Computed values

Calculations on tetragonal AuAlTe₂ in I-42d with r2SCAN+rVV10 (remark: with spin-orbit coupling) yield an energy above the lowest-energy combination of other phases of 53 meV/atom.
With r2SCAN+rVV10, we obtain for trigonal SrBi₂O₆ in P-31m a calculated density of 7.03 g/cm³, an energy above the lowest-energy combination of other phases of 34 meV/atom and an atomisation energy per atom of 4.23 eV/atom.
With r²SCAN, we obtain for a (10-14)-oriented rhombohedral AgAuAl₂O₄ surface in R-3m a surface formation energy of 1.0 J m-2.
Calculations on cubic ScHfAu₂ in Fm-3m with r²SCAN yield a rigidity modulus of 32 GPa and an E-modulus of 90 GPa.
Calculations on orthorhombic LaRe₄Ge₂ in Pnnm with GGA-PBEsol yield an enthalpy of formation of -0.2 eV/atom.
Calculations on hexagonal ErZnAl in P6₃mc with r²SCAN yield a rigidity modulus of 66 GPa and an E-modulus of 156 GPa.
With r2SCAN+rVV10, we obtain for trigonal KSc₉Mg₉B₃₀ in P31m an enthalpy of formation of -0.5 eV/atom.
With r2SCAN+rVV10, we obtain for K2HgSe in Fm-3m a total magnetic moment per atom of 0.0 Bohr magnetons per atom.
Calculations on orthorhombic ordered Ba₀.₇₅Sr₀.₂₅O₂ in Cmmm with r2SCAN+rVV10 yield a calculated density of 5.54 g/cm³.
With HSE, we obtain for triclinic Ag₈MnIn₇Te₁₂Se₃I in P1 a computed minimum direct band gap of 1.16 eV.
With r²SCAN, we obtain for rhombohedral KBa₃TaO₆ in R-3c a B_0 of 84 GPa.
With GGA-PBEsol, we obtain for orthorhombic Zr₂Re₇N₁₄ in C222₁ an enthalpy of formation of -0.5 eV/atom.
With HSE, we obtain for orthorhombic Sr₂SnO₄ (distrontium stannate) in Pbam a computed E_g of 4.1 eV. In the lab, Sr2SnO4 (Cmce) shows an optical gap of 4.6 eV (roughly, at an unstated temperature, by optical absorption).
With r²SCAN, we obtain for a neutral N monovacancy (V(N)) in hexagonal TaRe₄N₃ in P-6m2 (N-rich) a defect formation enthalpy ΔH_f of -0.2 eV.
With r2SCAN+rVV10, we obtain for Nb2Pt3S8 in Pbam a total magnetic moment per atom of 0.0 Bohr magnetons per atom.
With r²SCAN, we obtain for Mg2Hf5O12 in P-1 a rigidity modulus of 80 GPa and an E-modulus of 210 GPa.